Simulation summary

Calculations on CaMgScWO6 (Cm) with DFT-r2SCAN yield a density of states within about 0.4 eV of the Fermi energy of 0.425 states/eV per atom, a largest normal-mode wavenumber at the simulation cell's Brillouin-zone center of 789.2 cm-1 and an excess enthalpy over a mechanical mixture of C2/m Ca2ScWO6 and C2/m Mg2ScWO6 of 16.83 meV atom⁻¹.
With DFT (LDA), we obtain for Rb2Po (I4/mmm) an atomic volume of 51 A^3/atom.
With MACE-MPA-0 (machine-learned potential), we obtain for Na2InGaS4 (I-4) a B_0 of 33 GPa.
With DFT-PBEsol, we obtain for GdYIr3Ga (R3m) (under an applied pressure of 12 GPa) an atomic volume of 17 A^3/atom.
With DFT-PBEsol, we obtain for Sc3CoAl3Sn2 (P-62m) a density of states within about 0.2 eV of the Fermi energy of 0.358 states/eV per atom, a Hill shear modulus of 64.31 GPa, a VRH Young's modulus of 156.6 GPa, a c11 of 160.9 GPa, a c12 of 54.57 GPa and a c13 of 57.51 GPa.
With DFT-r2SCAN, we obtain for Cu2GeS2Te (Imm2) a formation energy per atom of -0.3 eV atom⁻¹.
With DFT-PBEsol, we obtain for ScSeF (P4/nmm) a B_0 of 112 GPa.
With DFT-PBEsol, we obtain for Mg2Hg2S3Se (R3m) (-2% biaxial strain parallel to (11-20)) an energy difference ΔE with respect to the unstrained lattice of 4.812 meV atom⁻¹ and a direction-averaged in-plane stress σ_ip (positive for tension) of -1.542 GPa.
With PET-OMAD-S (machine-learned potential), we obtain for HgCu (P-6m2) a c44 of 40.06 GPa, a ν (Hill average) of 0.416, a polycrystalline longitudinal sound velocity of 3.059 km s⁻¹, a v_t (polycrystal) of 1.159 km s⁻¹ and a Debye characteristic temperature from elastic data of 154.4 K.
Calculations on BaPdGaSi2 (I4mm) with DFT-HSE06 yield a calculated VBM–CBM gap of 0.0 eV.
With DFT (LDA), we obtain for Ca2RuH6 (Fm-3m) an atomic volume of 10 A^3/atom.
Calculations on LiTlS (P3m1) with r2SCAN+D4 yield a lowest optical phonon frequency at Γ (imaginary shown as negative) of 103.3 cm-1, a mean electronic dielectric constant ε_∞ of 6.224, a polarization-averaged long-wavelength refractive index of 2.495 and an optical anisotropy Δn (n_e − n_o) of 0.025.
Calculations on LiCu2P2 (I4/mmm) with DFT-PBEsol (remark: without LO-TO splitting) yield a highest phonon wavenumber at q = 0 (without LO–TO splitting) of 525 cm-1.
Calculations on Hf6NiPt (Pm-3) with LAK (remark: doubtful: it includes the strain energy of another functional's geometry) yield a formation energy per atom of -0.2 eV atom⁻¹.
Calculations on MAX-phase niobium gallium carbide ((11-20) plane strained biaxially by +2.4%, remaining dimensions unchanged) with PET-MAD-S 1.6 (machine-learned potential) (remark: without LO-TO splitting) yield a highest phonon wavenumber at q = 0 (without LO–TO splitting) of 591 cm-1.
Calculations on InGa5P3Sb3 (P3m1) with DFT-r2SCAN yield a formation energy per atom of -0.2 eV atom⁻¹.
Calculations on Nb (Im-3m) with EAM (force field) yield an atomic volume of 18 A^3/atom. Measurements on it find a volume of 17.98 Å³/atom (diffraction).
With DFT-PBEsol, we obtain for ZrAgAl2 (P4/mmm) (remark: without LO-TO splitting) a highest phonon wavenumber at q = 0 (without LO–TO splitting) of 314 cm-1.
With MACE-MPA-0 (machine-learned potential), we obtain for NiAs-type aluminium phosphide (under an applied pressure of 4 GPa) a lowest optical phonon frequency at Γ (imaginary shown as negative) of 172.1 cm-1.
With rev-vdW-DF2, we obtain for NbSi2 (Cmcm) a density of states within about 0.2 eV of the Fermi energy of 0.414 states/eV per atom.
With DFT-PBEsol, we obtain for BSi2P (I-42d) a c33 of 219.6 GPa, a c44 of 116.4 GPa, a ν (Hill average) of 0.190, an estimated Vickers hardness (empirical correlation) of 14.60 GPa, a polycrystalline longitudinal sound velocity of 9.674 km s⁻¹ and a v_t (polycrystal) of 5.988 km s⁻¹.
Calculations on Au3Rh (Pm-3m) with DFT (LDA) (remark: without LO-TO splitting) yield a highest phonon wavenumber at q = 0 (without LO–TO splitting) of 196 cm-1.
Calculations on Ta2W4Nb (R-3m) with DFT-PBEsol yield a B_0 of 267 GPa.
With r2SCAN+rVV10, we obtain for BaSrGe4Sb4 (P2/m) (remark: without LO-TO splitting) a highest phonon wavenumber at q = 0 (without LO–TO splitting) of 176 cm-1.
Calculations on Cd4STe3 (P3m1) with DFT-HSE06 yield a formation energy per atom of -0.6 eV atom⁻¹.
With r2SCAN+rVV10, we obtain for RuRh4Co5 (P4/mmm) a formation energy per atom of 0.0 eV atom⁻¹.
With DFT (LDA), we obtain for GaAl3P3Sb (Pmm2) a formation energy per atom of -0.4 eV atom⁻¹.
With DFT-PBEsol, we obtain for sodium nitrite (Amm2) an atomic volume of 13 A^3/atom. As measured, NaNO2 (Imm2) has a volume of 13.92 Å³/atom (diffraction).
Calculations on NiZnSn2O6 (R3) with PBEsol+DMFT yield a largest screened d-shell local moment in the paramagnetic phase of 1.879 Bohr magnetons and a maximum equal-time d-shell moment of 1.913 Bohr magnetons.
Calculations on CuNbO3 (C2/m) (+1% biaxial strain parallel to (001)) with DFT-r2SCAN yield an atomic volume of 14 A^3/atom. As measured, unstrained CuNbO3 (C2/m) has a volume of 13.54 Å³/atom (diffraction).
With DFT-PBEsol, we obtain for BaPd2Sn (R-3m) a Debye characteristic temperature from elastic data of 200.9 K.
With TM, we obtain for BaAgGa3 (I-4m2) an atomic volume of 22 A^3/atom.